First-principles data

At the r²SCAN level, In3GaN4 (Pm) (+2% uniaxial strain along [010]) shows a lattice constant a of 5.566 Å, a lattice constant b of 3.516 Å, a lattice constant c of 5.959 Å, a density of 6.696 g/cm³, a mean distance to the nearest neighbour of 2.057 Å and a shortest distance from Ga to its first shell of neighbours of 1.946 Å.

When unstrained LiNbO3 (R3c) is measured, the volume is 10.63 Å³/atom (293 K, diffraction). At the MACE-MPA-0 (machine-learned potential) level, LiNbO₃ (LN) (C2/m, no. 12) (-0.8% strain applied along the [100] axis) shows a volume of 13 Å³/atom.

According to PBEsol, Ga₅AlAs₆ (P3m1, no. 156) has a theoretical band gap of 0.3 eV.

At the SevenNet-l3i5 (machine-learned potential) level, SrAg4As2 (R-3m) shows a volume of 22 Å³/atom.

As measured, Te (hexagonal, P3121) has a bulk modulus of 23.02 GPa. At the PBE+D3(BJ) level, Te (tellurium) (P4/mmm, no. 123) shows a bulk modulus of 58 GPa.

According to PBE, Dy₂Sm₂Mn₁₃C₄ (Cmmm, no. 65) has a volume of 14 Å³/atom.

At the PBEsol level, ordered Sn₀.₅Ge₀.₅Se (Pm, no. 6) (+1.2% shear, axes [001] and [010]) shows an energy relative to the unstrained cell of 0.152 meV/atom and a shear stress of 0.154 GPa.

According to LDA, a sheet of Ti2STe2Se (+0.5% biaxial strain in its plane) has a mean distance to the nearest neighbour of 2.530 Å, a height between the outermost atoms of 3.675 Å, a shortest distance from Ti to its first shell of neighbours of 2.388 Å and a longest distance from Ti to its first shell of neighbours of 2.745 Å.